With DFT (r2SCAN), we obtain for GaSc (space group Pm3̄m, cubic) a N(E) within ~0.2 eV of EF of 0.409 states/eV per atom, an average vF of 4.457 10⁵ m/s, a Hill-averaged shear modulus GH of 36.33 GPa, a VRH Young's modulus of 95.54 GPa, an elastic stiffness c11 of 101.8 GPa and an elastic stiffness c12 of 78.05 GPa.

Calculations on Ga₂NI (space group P3m1, trigonal) with rVV10 yield a V/N of 22.5 Å^3/atom.

Calculations on ottemannite Sn₂S₃ ([010], [001] shear strain component = +2.25%) with DFT-PBE yield a harmonic average of the effective mass of holes over crystal directions of 0.704 m_e.

Calculations on B-type Sc₂O₃ (space group C2/m, monoclinic) with DFT (r2SCAN) (remark: doubtful: it includes the strain energy of another functional's geometry) yield an E − E(R3̄c) of 29.58 meV atom⁻¹.

With DFT-PBE, we obtain for Ni₁₂PtFe₂Mn (space group R3̄m, rhombohedral) a calculated band-gap energy of 0.00 eV.

With PBEsol+D3(BJ), we obtain for In₂GeSiO₇ (space group Cm, monoclinic) an electron effective mass of 0.28 m_e.

With DFT-PBE, we obtain for BiIn (space group P4/nmm, tetragonal) (+1.5% biaxial strain parallel to (001), zero out-of-plane strain) a N(E) within ~0.2 eV of EF of 0.309 states/eV per atom.

Calculations on Au₃RbNI (space group P3m1, trigonal) with PET-OMAD-S (machine-learned potential) (remark: without LO-TO splitting) yield a highest-frequency Γ mode without LO–TO splitting of 514 cm⁻¹.

With DFT-PBEsol, we obtain for Ti₂Pb₃SiO₉ (space group P4/mmm, tetragonal) (at 5 GPa) a ΔV/V of -2.409 %.

With HSE06@PBE, we obtain for α-quartz BeF₂ (space group P3₁21, trigonal) (+1.5% biaxial strain parallel to (0001), zero out-of-plane strain) a calculated direct band gap of 10.76 eV.

Calculations on MnTe (space group Cmc2₁, orthorhombic) with vdW-DF2 yield a largest local spin magnetic moment μ_spin of 4.206 Bohr magnetons. In experiments on MnTe (NiAs type, P63/mmc), the ordered moment is 5 μB (for Mn).

Calculations on Ca₆N₂SbAs (space group Fm3̄m, cubic) (+2.4% biaxial strain parallel to (110), zero out-of-plane strain) with PET-OMat-S (machine-learned potential) yield an energy relative to the unstrained structure of 11.47 meV atom⁻¹ and an average in-plane stress (σxx + σyy)/2 (tensile > 0) of 3.208 GPa.

Calculations on Cd₂SSe (space group P4̄m2, tetragonal) with DFT-PBE (remark: doubtful) yield a static k value of 11.6.

With rev-vdW-DF2, we obtain for Sn₂ZnGeO₄ (space group Cm, monoclinic) a lattice parameter along the a axis of 4.989 Å, a lattice parameter b of 4.518 Å, a unit-cell parameter c of 10.98 Å, a mass per unit volume of 5.999 g/cm^3, a mean nearest-neighbor separation of 2.020 Å and a conventional-cell β of 100.5 deg.

With DFT-PBE, we obtain for FeAu₂ScO₄ (space group C2/m, monoclinic) (+0.5% (001) biaxial strain) a V/N of 13.6 Å^3/atom.

Calculations on Ni₃Co₃Fe₂ (space group Fmmm, orthorhombic) with EAM (force field) yield a Hill-averaged shear modulus GH of 60.23 GPa and a VRH Young's modulus of 160.6 GPa.

Calculations on Zn2Sn3O8 (space group P63mc) (-1% biaxial strain in the (0001) plane) with DFT-PBEsol yield a V/N of 12.1 Å^3/atom.

Calculations on ZnTe (space group F-43m) with DFT-PBEsol (remark: doubtful) yield a static k value of 11.4. Experimentally, it has a static permittivity of 10.4 (cubic, 300 K).

Calculations on AgNaClBr (space group R3m, rhombohedral) with DFT-PBEsol yield a V/N of 22.7 Å^3/atom.

With DFT-PBE, we obtain for a free-standing 2D crystal of AuCl (lattice fixed to that of AuBr) (remark: doubtful) a mean nearest-neighbor separation of 2.367 Å and a ⟨dNN⟩ (Cl site, 2-fold coordination) of 2.367 Å.

With PBE+D3(BJ), we obtain for 2H-SnS2 (space group P-3m1) (-2.4% biaxial strain in the (0001) plane) (remark: without LO-TO splitting) a highest-frequency Γ mode without LO–TO splitting of 352 cm⁻¹. Experimentally, unstrained SnS2 (P-3m1) has a highest zone-centre phonon of 339 cm⁻¹ (single crystal, room-temperature far-infrared reflectivity).

Calculations on Mg2CdZnTe4 (space group Pm) with DFT-PBEsol yield a formation energy per atom of -0.59 eV atom⁻¹.

Calculations on BiSbO₄ (space group Cmmm, orthorhombic) (-1.6% (001) biaxial strain) with DFT-PBEsol (remark: without LO-TO splitting) yield a highest-frequency Γ mode without LO–TO splitting of 714 cm⁻¹. Experiment gives unstrained BiSbO4 (C2/c) a highest zone-centre phonon of 783 cm⁻¹ (powder, Raman).

With DFT-PBE, we obtain for Ni₆PtFe (space group P4/mmm, tetragonal) (+2% axial strain in the [110] direction) a net magnetic moment μ of 0.86 Bohr magnetons per atom.